Calculated properties

DFT-PBE run on orthorhombic In3AlP4 [Pmm2] finished: V/N = 24.9 Å³ per atom
DFT-PBEsol run on orthorhombic CsAlSiO4 [Pna21] finished: V/N = 16.3 Å³ per atom [observed: volume 16.22 Å³/atom (diffraction)]
DFT-r2SCAN run on GeSi3O8 [Cmmm], -2.25% uniaxial strain along [010], other dimensions held finished: calculated VBM–CBM gap = 4.68 eV
DFT-r2SCAN run on tetragonal PbSrTi2O6 [P4/mmm] finished: cell length a = 5.552 angstrom, cell parameter along the c axis = 3.929 angstrom, mass density = 6.671 g/cm3, nearest-neighbor distance averaged over all atoms = 2.125 angstrom, minimum first-shell distance around Sr = 2.762 angstrom, longest Sr bond length in the first coordination shell = 2.776 angstrom
PBE0@PBE run on FeOCl-type zirconium nitride bromide finished: calculated E_g^dir = 3.760 eV
DFT-PBEsol run on Ge3Si [R-3m], +2% biaxial strain in the (0001) plane finished: cell length a = 4.045 angstrom, cell parameter along the c axis = 38.52 angstrom, mass density = 4.491 g/cm3, nearest-neighbor distance averaged over all atoms = 2.432 angstrom, minimum first-shell distance around Ge = 2.408 angstrom, longest Ge bond length in the first coordination shell = 2.470 angstrom
PBE0@PBE run on monoclinic InGa2AlO6 [Cm] finished: calculated E_g^dir = 4.555 eV
r2SCAN0 run on zincblende aluminum nitride finished: calculated E_g^dir = 6.688 eV [observed: AlN (F-43m): smallest direct gap 5.93 eV (film, spectroscopic ellipsometry)]
PBE+U run on monoclinic Li3Cr2SbO6 [C2/m] finished: cell length a = 5.710 angstrom, b = 8.995 angstrom, cell parameter along the c axis = 5.512 angstrom, ∠(a, c) of the conventional cell = 116.4 degrees
PW91 run on rhombohedral Zr4CN3 [R-3m], biaxial ε_∥ = +2.4%, (0001) plane finished: DOS within ~0.2 eV of E_F = 0.305 states/eV per atom
rVV10 run on WPtSe4 [P2/m], at 0.5 GPa finished: longest Se bond length in the first coordination shell = 2.619 angstrom, (V − V_0)/V_0 = -1.172 %
DFT-PBE run on trigonal Pt3Ni5Ge2Si2 [P3m1] finished: DOS within ~0.4 eV of E_F = 0.427 states/eV per atom